First-principles data

crystal; space group; system; lab value; method; result
CdZn4Se5; I-4m2; -; Cd0.2Zn0.8Se (alloy, zincblende, F-43m): band gap = 2.37 eV (film, 300 K, spectroscopic ellipsometry); DFT (r2SCAN); calculated smallest direct gap 1.655 eV
Ba2Zr2Pd3O8; I4/mmm; -; -; PET-OMat-S (machine-learned potential); lowest optical phonon at the zone centre (negative if imaginary) -285.9 cm⁻¹
Bi3SbTe6; -; sheet, under an in-plane biaxial strain of +3%; -; DFT-PBEsol; calculated band gap 0.55 eV
ReWMo2O12; I4mm; -; -; DFT-PBEsol; volume 13.7 Å³ per atom